Calculated properties

## Hf2NbC3 (space group #164)
PBEsol results
density of electronic states g(E) within roughly 0.4 eV on either side of the Fermi level: 0.253 states/eV per atom

## W2S3Te (space group R3m)
r2SCAN+D3(BJ) results
average volume per atom: 19.6 Å³ per atom

## SiSbSe3, neutral vacancy on the Se sublattice in a sheet, 30-atom simulation cell
HISS+SOC results
ionization potential (IP): 5.79 eV

## Ge4Sn5SiC6 (space group Cm)
PET-MAD-S 1.6 (machine-learned potential) results
heat of formation: 0.61 eV atom⁻¹

## CaAuZn2(001) surface (space group #63), t_film = 10.2 Å
r²SCAN results
remark: doubtful
density of electronic states g(E) within roughly 0.2 eV on either side of the Fermi level: 0.452 states/eV per atom

## Na2TlPS4(100) surface (space group #121), t_film = 3.5 Å
LDA results
electron affinity χ: 3.88 eV

## W2SeTe3 (space group P21/m), sheet, 2 layers
HSE06 results
calculated band-gap energy: 1.43 eV

## RhPtSi (space group #216), Ir dopant on a Pt site, 1 of 8 replaced
HSE06 results
substitution energy E_sub: 0.54 eV

## BaGa3 (space group P63/mmc), (10-11) surface, 14.5 Å film
HISS+SOC results
calculated band-gap energy: 0.00 eV

## In3AsSSe2(100) surface (space group #31), t_film = 8.2 Å
PBEsol results
electron affinity χ: 4.42 eV

## TaNbRu4Rh2 (space group #123)
optB88-vdW results
density of electronic states g(E) within roughly 0.4 eV on either side of the Fermi level: 0.959 states/eV per atom

## KMnVF6 (space group #149)
WC results
total magnetic moment per atom: 0.78 μB per atom

## 2H-MoSSe, sheet, N = 3 layers
LDA results
remark: doubtful
ionization potential (IP): 6.07 eV

## AlIn2B3P3Sb3 (space group #157)
PBEsol results
average volume per atom: 20.7 Å³ per atom

## Ni9Al3C (space group P4/mmm), Pb substituting for Al (site 1 of 2), 16.7% Pb
r²SCAN results
lattice parameter along the a axis: 3.692 angstrom
c: 10.62 angstrom
average bond length at the dopant site (12 nearest neighbors): 2.617 angstrom
volume change per atom: 3.409 %

## RhCo3Sb12 (space group #148), Pb dopant on a Sb site (next to 1 Co, 1 Rh and 2 Sb), 1 of 24 replaced
GAM results
remark: doubtful
substitution energy E_sub: 0.91 eV

## SnSiGe2(010) surface (space group #44), slab thickness 13.6 Å, H-passivated
HSE12 results
ionization potential (IP): 4.55 eV

## AsSeCl (space group #12), sheet, N = 3 layers
EV93 results
ionization potential (IP): 5.57 eV

## RhCoNiAl3(11-20) surface (space group #156), t_film = 8.2 Å
r²SCAN results
remark: doubtful
work function: 4.86 eV

## GeSb2Te4(10-11) surface (space group #166), t_film = 3.7 Å
r²SCAN results
remark: doubtful: it includes the strain energy of another functional's geometry
specific surface energy: 0.33 J/m²

## Pd3CuGa2 (space group #123)
PBEsol results
remark: doubtful
density of electronic states g(E) within roughly 0.2 eV on either side of the Fermi level: 0.390 states/eV per atom

## RaCd2P2(11-20) surface (space group #164), t_film = 4.4 Å
N12-SX results
calculated smallest direct gap: 1.619 eV

## K2TiNbO6 (space group #99)
r²SCAN results
lattice parameter along the a axis: 3.961 angstrom
c: 8.044 angstrom

## YTiNO2 (space group #24), neutral native O interstitial, 40-atom simulation cell
GW (G0W0@HSE06) results
calculated widest band gap in the vicinity of the Fermi level: 2.312 eV
calculated E_LUMO − E_HOMO: 2.312 eV

## Cs2MgCl4 (space group #139)
MS1 results
heat of formation: -2.10 eV atom⁻¹

## Pt2PdCu3 (space group P4/mmm), (110) surface, 3.9 Å film
LDA results
remark: doubtful: it includes the strain energy of another functional's geometry
specific surface energy: 2.50 J/m²

## La2Ir4GaAs3 (space group #115), neutral vacancy on the La sublattice, 30-atom simulation cell
r2SCAN+SOC results
density of electronic states g(E) within roughly 0.4 eV on either side of the Fermi level: 0.492 states/eV per atom

## Mg3AuAg2 (space group P4/mmm), (101) surface, 9.3 Å film
PBEsol results
specific surface energy: 1.19 J/m²

## ZrNbW4 (space group F-43m), neutral W vacancy, 24-atom cell
r²SCAN results
density of electronic states g(E) within roughly 0.4 eV on either side of the Fermi level: 0.605 states/eV per atom

## GeSi7 (space group #1)
HSE06 results
calculated widest band gap in the vicinity of the Fermi level: 1.132 eV
calculated E_LUMO − E_HOMO: 1.132 eV

## BaLaPSe (space group #160)
HSE06 results
bulk modulus B0: 54 GPa

## HfO2(101) surface (space group #137), t_film = 5.8 Å
r2SCAN+D3(BJ)-ATM results
calculated smallest direct gap: 5.052 eV
experimental value: bulk HfO2 (monoclinic, P21/c): smallest direct gap 5.61 eV (powder, 300 K, diffuse reflectance)